Simulation summary

We ran DFT-LDA on trigonal ZrSiC2 [P3m1, no. 156] (pressure: 7.5 GPa) and found that its calculated band gap is 0.9 eV. We ran DFT-LDA on Ba2Nb2Se2OF2 [I4/mmm] and found that its calculated band gap is 0.0 eV. When hexagonal RbH [P6_3/mmc, no. 194] is calculated with HSE06 hybrid DFT, the calculated band gap is 3.8 eV. When RbH (Fm-3m) is measured, the optical gap is 4.91 eV (at an unstated temperature, by optical transmission). We ran HSE06 hybrid DFT on rhombohedral CaAu2Al [R-3m, no. 166] and found that its calculated band gap is 0.0 eV. We ran r2SCAN meta-GGA on tetragonal CuAl3As2Te2 [P-4m2, no. 115] and found that its calculated band gap is 1.1 eV. We ran r2SCAN meta-GGA on orthorhombic InSb [Cmcm, no. 63] (+2.4% isotropic strain within the (010) plane) and found that its calculated band gap is 0.0 eV. As measured, unstrained InSb (sphalerite, F-43m) has a band gap of 0.18 eV (at Γ). We ran WC on tetragonal TiNi2Al3 [P4/mmm, no. 123] (at the lattice parameters of CoNi2Al3) and found that its calculated band gap is 0.0 eV. When tetragonal Fr2AgYBr2Cl4 [I4/mmm, no. 139] is calculated with DFT (PBEsol), the calculated band gap is 3.3 eV. When orthorhombic BaCu2Si [Pmmn, no. 59] is calculated with r2SCAN+rVV10, the calculated band gap is 0.0 eV. We ran HSE06 hybrid DFT on tetragonal CdZn2S2Se [I-4m2, no. 119] (pressure: 3 GPa) and found that its calculated band gap is 2.6 eV. When orthorhombic CuIrNi2Al4 [Pmm2, no. 25] is calculated with MS2, the calculated band gap is 0.0 eV. We ran PBEsol+DMFT on hexagonal Cd2MnO3 [P6_3mc, no. 186] (remark: not the ground state) and found that its calculated band gap is 1.2 eV. When rhombohedral Zr3TiS8 [R-3m, no. 166] (pressure: 8 GPa) is calculated with optB86b-vdW, the calculated band gap is 0.0 eV. When AgCuHgSiS4 [I-4] is calculated with mBJ, the calculated band gap is 0.9 eV. When AlN is calculated with HSE06 hybrid DFT, the calculated band gap is 5.6 eV. When it is measured, the band gap is 6.23 eV (wurtzite, direct). We ran HSE06 hybrid DFT on defect stannite ZnIn2Se4 and found that its calculated band gap is 1.8 eV. As measured, ZnIn2Se4 (I-42m) has a band gap of 1.82 eV (film, 293 K, optical absorption). When hexagonal CdAlB4 [P6/mmm, no. 191] is calculated with HSE06 hybrid DFT, the calculated band gap is 0.0 eV. We ran TASK on MgAg2TiSe4 [I-4] (+2.25% shear strain between [110] and [001]) and found that its calculated band gap is 1.6 eV. When Al4PAsSb2 [P3m1] is calculated with HSE06 hybrid DFT, the calculated band gap is 1.0 eV. We ran HSE06 hybrid DFT on tetragonal Ba2CaAl [P4mm, no. 99] and found that its calculated band gap is 0.0 eV. When PbB2ZrS3O3 [P1] is calculated with DFT-LDA, the calculated band gap is 2.2 eV. We ran CAM-B3LYP+SOC on rhombohedral KTaF6 [R-3m, no. 166] (at the lattice parameters of TlTaF6) and found that its calculated band gap is 11.7 eV. When GaSb3STe5 [R3m] is calculated with rVV10, the calculated band gap is 0.0 eV. We ran LC-ωPBE on ferroelectric LiNbO3 [R3c] (-1% biaxial strain in the (0001) plane) and found that its calculated band gap is 10.5 eV. When unstrained LiNbO3 (R3c) is measured, the band gap is 4.19 eV (ultraviolet reflectivity). We ran DFT-LDA on monoclinic Mg3CdO4 [C2/m, no. 12] (at the lattice parameters of Mg3ZnO4) and found that its calculated band gap is 2.9 eV. We ran HSE06 hybrid DFT on Zn5S4Te [P3m1] (-2% uniaxial strain along [1-100]) and found that its calculated band gap is 1.0 eV. When double perovskite NaBa2O6I is calculated with DFT-LDA, the calculated band gap is 2.0 eV. When tetragonal Ag2CdGeS4 [I-4, no. 82] is calculated with DFT (PBEsol), the calculated band gap is 0.7 eV. In the lab, Ag2CdGeS4 (orthorhombic, Pna2_1, Pna21) shows a band gap of 2.32 eV. We ran M06-SX on monoclinic Ag5AlF8 [C2/m, no. 12] and found that its calculated band gap is 2.7 eV. When orthorhombic HfTi3N2 [Imma, no. 74] is calculated with HSE12+SOC, the calculated band gap is 0.0 eV. When rhombohedral Ge3Si2 [R-3m, no. 166] (+3% isotropic strain within the (0001) plane) is calculated with HSE06 hybrid DFT, the calculated band gap is 0.6 eV. As measured, Si0.4Ge0.6 (alloy, amorphous) has an optical gap of 1.41 eV (film, hydrogenated alloy). When orthorhombic BeCa2O3 [Imm2, no. 44] is calculated with r2SCAN+D3(BJ)-ATM, the calculated band gap is 2.9 eV.